First-principles data

Within rVV10, CdI2-type vanadium(II) iodide (uniaxial strain ∥ [1-100]: -1.5%) is found to have a net magnetic moment of 1.00 μB per atom.
VSnS3Te (space group #156) was studied in r²SCAN+D3(BJ), where its net magnetic moment equals 0.22 μB per atom.
Within HSE12s, Ti2FeIr2PdAl2 (space group P-4m2) (+1% biaxial strain in the (001) plane) is found to have a net magnetic moment of 0.27 μB per atom.
Dy2CuAu (space group #225) was studied in WC, where its net magnetic moment equals 2.37 μB per atom.
Ir2NiAu2 (space group #166) was studied in PBEsol+SOC, where its net magnetic moment equals 0.03 μB per atom.
B20 manganese silicide (space group #198) ((001)-plane biaxial strain: +2.25%, cell clamped out of plane) was studied in r2SCAN meta-GGA, where its net magnetic moment equals 1.03 μB per atom. Measurements on unstrained MnSi (cubic B20, P213) find a saturation moment per atom of 0.2 μB (single crystal, SQUID magnetometry).
MnHfBr6 (space group R-3) was studied in WC, where its net magnetic moment equals 0.62 μB per atom.
Within r2SCAN meta-GGA, CrCoNi2 (space group P4/mmm) is found to have a net magnetic moment of 0.97 μB per atom.
Within r2SCAN meta-GGA, HgMn4S2Te3 (space group #160) (remark: not the ground state) is found to have a net magnetic moment of 2.00 μB per atom.
NaRuF6 (space group #148) was studied in DFT-LDA, where its net magnetic moment equals 0.38 μB per atom.
Within r²SCAN+rVV10, Ta2CrTiMn2 (space group C2/m) (remark: doubtful) is found to have a net magnetic moment of 0.31 μB per atom.
Ra2LaFeO6 (space group Fm-3m) was studied in DFT (PBEsol) (remark: not the ground state), where its net magnetic moment equals 0.30 μB per atom.